Computed values

According to PBE, Fe4CoPt3 (space group I4/mmm) (+1.2% biaxial strain in the (001) plane) (remark: doubtful) has a strain energy per atom of 2.777 meV atom⁻¹.
According to GFN1-xTB (tight binding), PbSi4C7 (space group P-6) (at 3 GPa) has a cell volume per atom of 13.3 Å^3/atom.
At the GFN1-xTB (tight binding) level, ZnW6SiSe6 (space group P-6) (at 3 gigapascals) shows a cell volume per atom of 19.3 Å^3/atom.
At the GW (G0W0 from PBE) level, Si (space group C2/m) shows a calculated Eg of 0.75 eV. When Si (Fd-3m) is measured, the band gap is 1.09 eV (pure).
At the PBEsol level, C15 Ir2Sr (remark: without LO-TO splitting) shows a highest Γ-point phonon frequency of 197 1/cm.
According to PBEsol, Nb4CN3 (space group Amm2) (ordered Amm2 structure) has a density of states within about 0.4 eV of the Fermi energy of 0.340 states/eV per atom.
According to rev-vdW-DF2, Sn7CuO8 (space group Cm) has a cell volume per atom of 18.0 Å^3/atom.
According to rev-vdW-DF2, HfVCN (space group R3m) (using the TiHfCN cell parameters) has a density of states within about 0.2 eV of the Fermi energy of 0.505 states/eV per atom and an average Fermi velocity of 3.618 10⁵ m/s.
According to SCAN, CaHI (space group P63/mmc) has a cell volume per atom of 22.3 Å^3/atom. In the lab, CaHI (P4/nmm) shows a volume of 24.70 Å³/atom (diffraction).
According to rSCAN, Ge2Bi2Te5 (space group Cm) (remark: doubtful: it includes the strain energy of another functional's geometry) has a formation enthalpy of -0.10 eV atom⁻¹. As measured, Ge2Bi2Te5 (P-3m1) has a formation enthalpy of -210 kJ/mol (powder, 298 K, EMF of concentration cells).
According to PET-OMat-S (machine-learned potential), HfZr2WF12 (space group R-3m) (+1.5% uniaxial strain along [1-100]) has a cell volume per atom of 18.7 Å^3/atom.
According to MACE-MPA-0 (machine-learned potential), Nb2HfO6 (space group C222) has a G_VRH of 10.20 GPa and an E_VRH of 28.65 GPa.